compound & space group & case & method & remark & calculated E$_g$^dir [eV] & expt. \\
\hline
PbS$_2$O$_5$ & P2$_1$/c, monoclinic & - & GGA-PBEsol & - & 3.646 & - \\
Sn$_2$PtS$_2$Se$_4$ & - & 2D sheet, +3.2% biaxial strain in its plane & HSE06@PBE & - & 2.022 & - \\
cubic CsPbBr3 & Pm-3m & - & GW (G0W0@PBE) & - & 2.728 & - \\
MgGeN$_2$ & P3m1, trigonal & +1.5% uniaxial strain along [0001] & GW (G0W0@PBE) & - & 1.312 & MgGeN2 (Pna21): band gap = 4.28 eV (film, optical transmittance) \\
SrPdF$_4$ & I4/mcm, tetragonal & - & GGA-PBE & - & 1.123 & - \\
Na$_6$AsPS$_4$Se$_4$ & P1, triclinic & - & HSE06@PBE & - & 1.961 & - \\
Ga$_3$AlAs$_4$ & Cm, monoclinic & +1% biaxial strain in the (001) plane & GLLB-SC & - & 1.200 & Ga0.75Al0.25As (alloy, F-43m): band gap = 1.81 eV (film, 300 K, direct, reflectivity) \\
Ge$_3$Si$_3$N$_8$ & Pm, monoclinic & - & MS2 & - & 3.693 & - \\
GeSi$_4$C$_5$ & I$\bar{4}$, tetragonal & - & HSE06@PBE & - & 3.006 & - \\
AlSe & - & sheet & HSE06@PBE & - & 3.325 & - \\
Ga$_2$S$_2$Se & Imm2, orthorhombic & - & GW (G0W0@PBE) & - & 1.754 & - \\
MgNb$_2$O$_6$ & P$\bar{4}$2$_1$m, tetragonal & - & GGA-PBEsol & - & 2.653 & MgNb2O6 (Pbcn): optical gap = 4.2 eV (single crystal, 15 K, optical absorption edge) \\
In$_6$Se$_5$S & - & 2D sheet, -1% biaxial strain in its plane & MS2 & - & 2.147 & - \\
KMgAs & P4/nmm, tetragonal & - & GGA-PBEsol & - & 1.263 & - \\
In3GaTe2Se2 & - & sheet, +1% uniaxial strain in its plane, at right angles to a shortest lattice vector & LDA & - & 1.186 & - \\
SnSi$_6$C$_7$ & R3m, rhombohedral & +2% biaxial strain in the (0001) plane, other dimensions held & r²SCAN & - & 2.811 & - \\
β-MgCl2 & P-3m1 & - & HSE06@PBE & - & 6.921 & MgCl2 (R-3m): band gap = 9.2 eV \\
Pb$_2$SSe & R$\bar{3}$m, rhombohedral & -1.5% uniaxial strain along [1-100], other dimensions held & HSE & - & 0.895 & unstrained PbS0.5Se0.5 (alloy, Fm-3m): band gap = 0.33 eV (300 K) \\
wurtzite GaSb & - & at 0.5 GPa & PBE0 & - & 1.064 & GaSb (P63mc): band gap = 0.84 eV (nanostructure, monochromated valence EELS onset) \\
SnPS$_3$ & - & 2D sheet & HSE06@PBE & - & 2.486 & - \\
NaLaTi$_2$O$_6$ & Amm2, orthorhombic & +5.4% shear strain between [010] and [001] & HSE & - & 4.255 & - \\
Ge$_5$Si$_9$ & Imm2, orthorhombic & - & LDA & - & 0.245 & - \\
layered LiCoO2 & R-3m & - & GGA-PBE & - & 1.078 & - \\
InBr & Cmcm, orthorhombic & - & GGA-PBEsol & - & 1.250 & smallest direct gap = 2.33 eV (2 K, polarised reflection) \\
enargite Cu$_3$AsS$_4$ & - & -1.6% biaxial strain in the (001) plane & PBEsol0 & - & 1.807 & unstrained Cu3AsS4 (Pmn21): smallest direct gap = 1.44 eV (optical and photocurrent spectra) \\
RbOH & Cmcm, orthorhombic & +4.5% shear strain between [010] and [001] & r²SCAN & - & 3.893 & - \\
GaAlN$_2$ & P3m1, trigonal & +1.5% uniaxial strain along [0001] & HSE06@PBE & - & 3.684 & - \\
IrNbS & Pmn2$_1$, orthorhombic & on the lattice of IrSbS & LDA & doubtful & 0.592 & - \\
PbBr$_2$ & P6$_3$mc, hexagonal & - & HSEsol & - & 3.292 & PbBr2 (Pnma): band gap = 4.1 eV (8 K, two-photon excitation spectroscopy) \\
Tl$_6$BiSbO$_6$ & Cm, monoclinic & - & GGA-PBE & - & 1.519 & - \\
tetragonal CsPb$_2$Cl$_5$ & - & on the lattice of CsPb2Br5 & HSE06@PBE & - & 4.891 & - \\
4H-ZnS & P63mc & started as P63mc (form 2) & LDA & - & 2.246 & band gap = 3.85 eV (4H) \\